DFT results

| compound | symmetry | system | theory | remark | result | experimental value |
|---|---|---|---|---|---|---|
| YMn₃Al₃GaO₁₂ | R3̄ | parallel spin configuration | DFT-HSE06 | - | magnetic moment 0.6 μB per atom | - |
| YGe₂ | I4₁/amd | (001) in-plane biaxial strain of +2% | SCAN+rVV10 | - | calculated band gap 0.0 eV | unstrained YGe2 (Cc (tetragonal), I41/amd): band gap 0 eV (a metal, no gap) |
| Cs₂N₃Cl | P4/mbm | - | PBEsol+D3(BJ) | - | calculated band gap 3.8 eV | - |
| Ge₈SiC₇ | P3m1 | (0001) in-plane biaxial strain of -0.8% | GFN1-xTB (tight binding) | doubtful: it relaxed to a cell whose proportions differ from the given one's by over 8% | density of states within about 0.4 eV of the Fermi level 0.247 states/eV per atom; energy relative to the unstrained cell 1.510 meV/atom; mean in-plane stress, positive in tension -2.062 GPa | - |
| double perovskite MgLa₂GeO₆ | - | (0001) in-plane biaxial strain of -3% | TASK | doubtful | hole mass (harmonic mean over directions) 1.666 m_e | - |
| Ni₅Si | P6̄2m | +2.25% uniaxial deformation along [112̄0] | DFT-r2SCAN | - | volume 10 Å³ per atom | - |
| HfZr₂S₅Te | P1 | (001) in-plane biaxial strain of -2% | optPBE-vdW | doubtful | electron effective mass 0.50 electron masses | - |
| D019 Fe3Ga | P63/mmc | - | DFT (LDA) | - | volume 11 Å³ per atom | Fe3Ga (Pm-3m): volume 12.45 Å³/atom (diffraction) |
| Ag₃Au₅Al₆ | Amm2 | pressurized to 7.5 GPa | DFT-r2SCAN | - | volume 16 Å³ per atom | - |
| AgAl₄ | R3̄m | -3.6% [11̄00] uniaxial strain, lateral dimensions fixed | DFT-PBEsol | - | density of states within about 0.2 eV of the Fermi level 0.309 states/eV per atom; energy relative to the unstrained cell 9.257 meV/atom; uniaxial stress, positive in tension -5.781 GPa | - |
| Sc₄Sb₂Se₉ | Cm | - | r2SCAN+D3(BJ) | - | volume 25 Å³ per atom | - |
| PbGe₃ | P4̄m2 | - | DFT-HSE06 | - | density of states within about 0.2 eV of the Fermi level 0.040 states/eV per atom | - |
| Rb₃NbSe₃Te | R3m | - | DFT-HSE06 | - | lattice constant a 11.40 Å; lattice constant c 8.225 Å; density 3.844 g/cm³; mean distance to the nearest neighbour 2.831 Å | - |
| C₅H₅N₃Te | P1̄ | - | MS1 | - | calculated smallest direct gap 1.608 eV | - |
| Pb3Zn3SeTe5 | P3m1 | on the lattice of Cd3Zn3SeTe5 | rVV10 | - | density of states within about 0.4 eV of the Fermi level 0.155 states/eV per atom | - |
| NiSi₂ | Fm3̄m | - | DFT-r2SCAN | - | density 4.889 g/cm³; mean distance to the nearest neighbour 2.331 Å; lattice constant a 5.384 Å; mean distance from the Ni site to its 8 nearest neighbours 2.331 Å | density 4.83 g/cm³, a = 5.406 Å (cubic Fm-3m, diffraction) |
| In₄BP₅ | R3m | keeping the Ga₄BP₅ lattice | DFT (LDA) | - | density of states within about 0.2 eV of the Fermi level 0.069 states/eV per atom | - |
| TiNiSi-type MnCoSi | - | ε_biax = +3% in the (001) plane, all other strains zero | AM05+SOC | - | density of states within about 0.4 eV of the Fermi level 0.671 states/eV per atom; largest spin moment on one atom 2.941 μB; largest orbital moment on one atom, in size 0.032 μB | unstrained MnCoSi (Pnma): ordered moment 2.2 μB (for Mn, roughly, in the non-collinear state) |
| V₂CrTi | P4/mmm | - | DFT-HSE06 | - | elastic constant C44 -16.48 GPa | - |
| Fe₆Cu₃PdNi₂ | P4/mmm | (001) in-plane biaxial strain of -1.5% | DFT-HSE06 | - | calculated band gap 0.0 eV | - |
| C5H4Cl2OS2 | C2/c | - | DFT (LDA) | - | calculated band gap 2.9 eV | - |
| Cr₄AgZnSe₈ | F4̄3m | - | DFT-PBEsol | - | elastic constant C44 22.83 GPa; largest spin moment on one atom 2.809 μB; Poisson's ratio (Hill average) 0.379; longitudinal speed of sound in a polycrystal 4.283 km/s; transverse speed of sound in a polycrystal 1.891 km/s; elastic Debye temperature 232.5 K | - |
| LaFCl₂ | R3m | +1.5% uniaxial deformation along [11̄00] | DFT-PBEsol | - | calculated smallest direct gap 4.192 eV | - |
| ZnSiO₃ | Ibam | +1% uniaxial deformation along [001] | DFT-PBEsol | - | mean electronic relative permittivity 2.736; long-wavelength refractive index (mean over directions) 1.654; lowest optical phonon at the zone centre (negative if imaginary) 10.46 cm⁻¹ | unstrained ZnSiO3 (amorphous): refractive index 1.65 (at 589 nm) |